We ran LDA on tetragonal CdZn4Se5 (space group I-4m2) ((001) in-plane biaxial strain of -1.2%) and found that its volume is 23 Å³/atom.
When monoclinic Sn4AsF4Cl (space group Cm) (pressurized to 4.5 GPa) is calculated with rev-vdW-DF2, the volume is 18 Å³/atom.
When a 2D sheet of GeS (same cell size and shape as GeSe) is calculated with PBE0@PBE, the electron affinity is 3.0 eV.
When trigonal MoNbS2Se2 (space group P3m1) is calculated with vdW-DF-C09 (remark: doubtful: it includes the strain energy of another functional's geometry), the formation energy is -1.0 eV/atom.
We ran PBE on tetragonal Ce2CoO4 (space group I4/mmm) and found that its density is 7.494 g/cm³, its mean distance to the nearest neighbour is 2.094 Å, its lattice constant a is 3.818 Å, its lattice constant c is 12.26 Å and its mean distance from the Ce site to its 9 nearest neighbours is 2.600 Å.
When orthorhombic InSbSeTe2 (space group Imm2) is calculated with PBEsol, the density is 6.668 g/cm³, the mean distance to the nearest neighbour is 2.963 Å, the lattice constant a is 4.261 Å, the lattice constant b is 6.055 Å, the lattice constant c is 22.03 Å and the mean distance from the In site to its 6 nearest neighbours is 3.026 Å.
When TiPtTe4 (space group P2/m) (at 2 GPa) is calculated with PBE+D3(BJ), the net magnetic moment is 0.0 μB/atom.
When orthorhombic Nb3V2CN4 (space group Amm2) (+4.5% equibiaxial strain in (010), other strain components zero) is calculated with r2SCAN, the mean distance to the nearest neighbour is 2.227 Å, the shortest distance from Nb to its first shell of neighbours is 2.232 Å and the longest distance from Nb to its first shell of neighbours is 2.312 Å.
When trigonal Ge2Sn (space group P3m1) is calculated with LDA, the density of states within about 0.2 eV of the Fermi level is 0.041 states/eV per atom.
When orthorhombic Pb4CGe3 (space group Amm2) is calculated with PET-OMat-S (machine-learned potential), the lowest optical phonon at the zone centre (negative if imaginary) is 20.60 cm⁻¹.
We ran r2SCANh on rhombohedral La2FeBiO6 (space group R-3) (remark: not the ground state) and found that its calculated band gap is 2.0 eV.
When monoclinic CoAuSe4 (space group P2_1/c) (+2% equibiaxial strain in (001), other strain components zero) is calculated with PBE, the density of states within about 0.4 eV of the Fermi level is 0.557 states/eV per atom, the energy relative to the unstrained cell is 7.998 meV/atom and the mean in-plane stress, positive in tension is 3.128 GPa.
When tetragonal PtNiGeSi (space group P4mm) is calculated with PET-OMat-S (machine-learned potential), the volume is 14 Å³/atom.
When bismuthinite (Bi2S3) (space group Pnma) is calculated with HSE06@PBE, the calculated band gap is 1.8 eV. When it is measured, the band gap is 1.3 eV (298 K).
When hexagonal PdIrSi (space group P-62m) is calculated with PBEsol, the density of states within about 0.2 eV of the Fermi level is 0.641 states/eV per atom.
When rhombohedral Ru2CoNiAl4 (space group R-3m) (+2.4% uniaxial strain parallel to [0001]) is calculated with PBE, the density of states within about 0.2 eV of the Fermi level is 0.222 states/eV per atom, the energy relative to the unstrained cell is 6.301 meV/atom and the uniaxial stress, positive in tension is 6.512 GPa.
When trigonal W2MoO9 (space group P-3m1) is calculated with PBE (remark: without LO-TO splitting), the highest zone-center phonon frequency is 1006 cm-1.
We ran PET-OMat-S (machine-learned potential) on Ga3Al3Bi2N4 (space group Cm) (remark: without LO-TO splitting) and found that its highest zone-center phonon frequency is 688 cm-1.
We ran LDA on TaVSn2S6TeSe (space group P3m1) and found that its density of states within about 0.4 eV of the Fermi level is 0.415 states/eV per atom, its spin polarisation near the Fermi level is 33.88 % and its largest spin moment on one atom is 1.126 μB.
We ran PBEsol on cubic BaTiO3 (space group Pm-3m) and found that its volume is 13 Å³/atom. In the lab, it shows a volume of 13.14 Å³/atom (298 K, diffraction).
When orthorhombic TiGeSi (space group F222) (+3% uniaxial strain parallel to [100]) is calculated with PBEsol, the lattice constant a is 5.028 Å, the lattice constant b is 8.350 Å, the lattice constant c is 8.565 Å, the density is 5.489 g/cm³, the mean distance to the nearest neighbour is 2.576 Å and the shortest distance from Si to its first shell of neighbours is 2.575 Å.
We ran AM05 on Mg3B5C (space group Amm2) (+2.4% biaxial strain in the (010) plane) and found that its density of states within about 0.2 eV of the Fermi level is 0.163 states/eV per atom.
When Zr3Si3N8 (space group R-3m) is calculated with PET-OMat-S (machine-learned potential), the lowest optical phonon at the zone centre (negative if imaginary) is 120.3 cm⁻¹.
We ran PBE on cubic PtAsCu6 (space group Fm-3m) and found that its formation energy is 0.0 eV/atom.